{"compound": "MnZn2Ga", "space_group": "P4/mmm", "method": "DFT-r2SCAN", "unscreened Drude plasma energy [eV]": 6.87, "lowest unscreened intraband plasma energy over electric-field directions [eV]": 6.73, "lowest-energy plasmon [eV]": 14.69, "plasmonic figure of merit −ε′/ε″ at 633 nm": 0.33, "solar absorptance of an opaque sample [%]": 36, "visible light transmittance of a 10 nm film [%]": 27}
{"compound": "Pd4PtBi", "space_group": "C2/m", "method": "DFT-r2SCAN", "unscreened Drude plasma energy [eV]": 3.79, "lowest unscreened intraband plasma energy over electric-field directions [eV]": 3.36, "plasmonic figure of merit −ε′/ε″ at 633 nm": 0.41, "solar absorptance of an opaque sample [%]": 33, "visible light transmittance of a 10 nm film [%]": 20, "mean imaginary part of the interband dielectric function from 800 to 2500 nm": 60}
{"compound": "LaYSn6", "space_group": "P4/mmm", "method": "DFT-r2SCAN", "unscreened Drude plasma energy [eV]": 6.88, "lowest-energy plasmon [eV]": 13.57, "plasmonic figure of merit −ε′/ε″ at 633 nm": 0.71, "solar absorptance of an opaque sample [%]": 24, "visible light transmittance of a 10 nm film [%]": 18, "width of the photon-energy range with hyperbolic dispersion [eV]": 0.00}
{"compound": "Ti4MnIr", "space_group": "P4/mmm", "method": "DFT-r2SCAN", "unscreened Drude plasma energy [eV]": 3.62, "lowest unscreened intraband plasma energy over electric-field directions [eV]": 1.47, "lowest-energy plasmon [eV]": 10.27, "solar absorptance of an opaque sample [%]": 42, "visible light transmittance of a 10 nm film [%]": 17, "width of the photon-energy range with hyperbolic dispersion [eV]": 0.00}
{"compound": "V3W", "space_group": "P4/mmm", "method": "DFT-r2SCAN", "unscreened Drude plasma energy [eV]": 5.86, "lowest unscreened intraband plasma energy over electric-field directions [eV]": 5.43, "lowest-energy plasmon [eV]": 11.74, "solar absorptance of an opaque sample [%]": 36, "visible light transmittance of a 10 nm film [%]": 19, "width of the photon-energy range with hyperbolic dispersion [eV]": 0.00}
{"compound": "YInAl2", "space_group": "P4/mmm", "method": "DFT-r2SCAN", "unscreened Drude plasma energy [eV]": 6.01, "lowest unscreened intraband plasma energy over electric-field directions [eV]": 5.83, "lowest-energy plasmon [eV]": 13.75, "solar absorptance of an opaque sample [%]": 36, "visible light transmittance of a 10 nm film [%]": 10, "width of the photon-energy range with hyperbolic dispersion [eV]": 0.00}
{"compound": "Sr3Al4Sn2", "space_group": "P-62m", "method": "DFT-r2SCAN", "unscreened Drude plasma energy [eV]": 3.53, "lowest unscreened intraband plasma energy over electric-field directions [eV]": 3.08, "lowest-energy plasmon [eV]": 12.56, "plasmonic figure of merit −ε′/ε″ at 633 nm": 0.07, "solar absorptance of an opaque sample [%]": 38, "visible light transmittance of a 10 nm film [%]": 19}
{"compound": "Ca2Pd4ZnSi3", "space_group": "P-4m2", "method": "DFT-r2SCAN", "unscreened Drude plasma energy [eV]": 5.04, "lowest unscreened intraband plasma energy over electric-field directions [eV]": 4.21, "lowest-energy plasmon [eV]": 13.67, "plasmonic figure of merit −ε′/ε″ at 633 nm": 0.95, "solar absorptance of an opaque sample [%]": 31, "visible light transmittance of a 10 nm film [%]": 41}
{"compound": "Sr2CaCu2", "space_group": "P4/mbm", "method": "DFT-r2SCAN", "unscreened Drude plasma energy [eV]": 2.76, "lowest-energy plasmon [eV]": 7.01, "plasmonic figure of merit −ε′/ε″ at 633 nm": 1.1, "solar absorptance of an opaque sample [%]": 34, "visible light transmittance of a 10 nm film [%]": 46, "width of the photon-energy range with hyperbolic dispersion [eV]": 0.00}
{"compound": "YPdTl", "space_group": "P-62m", "method": "DFT-r2SCAN", "unscreened Drude plasma energy [eV]": 3.62, "lowest unscreened intraband plasma energy over electric-field directions [eV]": 2.74, "lowest-energy plasmon [eV]": 11.30, "solar absorptance of an opaque sample [%]": 44, "visible light transmittance of a 10 nm film [%]": 24, "width of the photon-energy range with hyperbolic dispersion [eV]": 0.00}
{"compound": "La2Co2SnSi", "space_group": "P4mm", "method": "DFT-r2SCAN", "unscreened Drude plasma energy [eV]": 2.56, "lowest unscreened intraband plasma energy over electric-field directions [eV]": 1.44, "lowest-energy plasmon [eV]": 13.67, "solar absorptance of an opaque sample [%]": 53, "visible light transmittance of a 10 nm film [%]": 31, "width of the photon-energy range with hyperbolic dispersion [eV]": 0.00}
{"compound": "Sc2BiSe", "space_group": "R3m", "method": "DFT-r2SCAN", "unscreened Drude plasma energy [eV]": 2.78, "lowest unscreened intraband plasma energy over electric-field directions [eV]": 1.77, "lowest-energy plasmon [eV]": 16.29, "interband threshold energy Eib [eV]": 0.42, "solar absorptance of an opaque sample [%]": 54, "visible light transmittance of a 10 nm film [%]": 30}
{"compound": "La6SbSe2S3", "space_group": "C2/m", "method": "r²SCAN+rVV10", "unscreened Drude plasma energy [eV]": 3.02, "lowest unscreened intraband plasma energy over electric-field directions [eV]": 2.55, "lowest-energy plasmon [eV]": 11.41, "solar absorptance of an opaque sample [%]": 52, "visible light transmittance of a 10 nm film [%]": 68, "width of the photon-energy range with hyperbolic dispersion [eV]": 0.00}
{"compound": "Y2Ir3GaSi4", "space_group": "P-4m2", "method": "DFT-r2SCAN", "unscreened Drude plasma energy [eV]": 4.48, "lowest unscreened intraband plasma energy over electric-field directions [eV]": 2.57, "lowest-energy plasmon [eV]": 18.44, "plasmonic figure of merit −ε′/ε″ at 633 nm": 0.24, "solar absorptance of an opaque sample [%]": 42, "visible light transmittance of a 10 nm film [%]": 35}
{"compound": "Co3PdSe8", "space_group": "C2/m", "method": "r²SCAN+rVV10", "unscreened Drude plasma energy [eV]": 3.89, "lowest unscreened intraband plasma energy over electric-field directions [eV]": 2.99, "lowest-energy plasmon [eV]": 21.35, "solar absorptance of an opaque sample [%]": 44, "visible light transmittance of a 10 nm film [%]": 25, "width of the photon-energy range with hyperbolic dispersion [eV]": 0.00}
{"compound": "Dy3Ir3Ga8", "space_group": "Immm", "method": "DFT-r2SCAN", "unscreened Drude plasma energy [eV]": 2.96, "lowest unscreened intraband plasma energy over electric-field directions [eV]": 2.19, "lowest-energy plasmon [eV]": 14.63, "solar absorptance of an opaque sample [%]": 46, "visible light transmittance of a 10 nm film [%]": 23, "width of the photon-energy range with hyperbolic dispersion [eV]": 0.00}
{"compound": "FeNi6Zn2", "space_group": "P-62m", "method": "DFT-r2SCAN", "unscreened Drude plasma energy [eV]": 5.32, "lowest unscreened intraband plasma energy over electric-field directions [eV]": 4.62, "lowest-energy plasmon [eV]": 12.79, "plasmonic figure of merit −ε′/ε″ at 633 nm": 0.33, "solar absorptance of an opaque sample [%]": 33, "visible light transmittance of a 10 nm film [%]": 21}
{"compound": "Y5Ag4In", "space_group": "P4/mmm", "method": "DFT-r2SCAN", "unscreened Drude plasma energy [eV]": 3.96, "lowest unscreened intraband plasma energy over electric-field directions [eV]": 3.38, "lowest-energy plasmon [eV]": 11.51, "plasmonic figure of merit −ε′/ε″ at 633 nm": 0.29, "solar absorptance of an opaque sample [%]": 44, "visible light transmittance of a 10 nm film [%]": 41}
{"compound": "BaNiRuP2", "space_group": "I-4m2", "method": "DFT-r2SCAN", "unscreened Drude plasma energy [eV]": 3.95, "lowest unscreened intraband plasma energy over electric-field directions [eV]": 2.87, "lowest-energy plasmon [eV]": 13.17, "solar absorptance of an opaque sample [%]": 52, "visible light transmittance of a 10 nm film [%]": 42, "width of the photon-energy range with hyperbolic dispersion [eV]": 0.00}
{"compound": "Ru2ZnSi", "space_group": "Cmcm", "method": "DFT-r2SCAN", "unscreened Drude plasma energy [eV]": 5.63, "lowest unscreened intraband plasma energy over electric-field directions [eV]": 5.24, "lowest-energy plasmon [eV]": 1.92, "width Δ(ħω) of the transparency band above the plasmon [eV]": 0.00, "solar absorptance of an opaque sample [%]": 36, "visible light transmittance of a 10 nm film [%]": 39}
{"compound": "Fe5Ir3", "space_group": "Cmmm", "method": "DFT-r2SCAN", "unscreened Drude plasma energy [eV]": 4.66, "lowest unscreened intraband plasma energy over electric-field directions [eV]": 4.56, "lowest-energy plasmon [eV]": 21.28, "solar absorptance of an opaque sample [%]": 40, "visible light transmittance of a 10 nm film [%]": 22, "width of the photon-energy range with hyperbolic dispersion [eV]": 0.00}
{"compound": "Y2Rh3PdGa4", "space_group": "P-4m2", "method": "DFT-r2SCAN", "unscreened Drude plasma energy [eV]": 4.46, "lowest unscreened intraband plasma energy over electric-field directions [eV]": 3.51, "lowest-energy plasmon [eV]": 13.69, "plasmonic figure of merit −ε′/ε″ at 633 nm": 0.33, "solar absorptance of an opaque sample [%]": 36, "visible light transmittance of a 10 nm film [%]": 30}
{"compound": "fcc indium metal", "method": "DFT-r2SCAN", "unscreened Drude plasma energy [eV]": 10.71, "lowest-energy plasmon [eV]": 11.11, "plasmonic figure of merit −ε′/ε″ at 633 nm": 2.6, "solar absorptance of an opaque sample [%]": 10, "visible light transmittance of a 10 nm film [%]": 14, "mean imaginary part of the interband dielectric function from 800 to 2500 nm": 28, "experiment": "In (I4/mmm): plasma energy = 10.9 eV (unrestricted Drude plus two-Lorentz fit)"}
{"compound": "HfZr2In3", "space_group": "Cmmm", "method": "DFT-r2SCAN", "unscreened Drude plasma energy [eV]": 4.86, "lowest unscreened intraband plasma energy over electric-field directions [eV]": 4.08, "lowest-energy plasmon [eV]": 14.65, "solar absorptance of an opaque sample [%]": 47, "visible light transmittance of a 10 nm film [%]": 29, "width of the photon-energy range with hyperbolic dispersion [eV]": 0.00}